DFT results

Within LDA, CuS (copper(II) sulphide) [P4_2/mmc, tetragonal] is found to have a V/N of 17.1 Å3/atom. Experiment gives CuS (P63/mmc) a volume of 16.82 Å³/atom (55 K, diffraction).

Within PBEsol, Ag1 Li1 Nb2 O6 [R32, rhombohedral] (-1% [0001] uniaxial strain) is found to have a V/N of 11.3 Å3/atom.

C3Si [R3m] was studied in GFN1-xTB (tight binding), where its V/N equals 8.3 Å3/atom.

ScP2S4I [P4/mmm] (at 4.5 GPa) was studied in PBEsol, where its V/N equals 22.4 Å3/atom.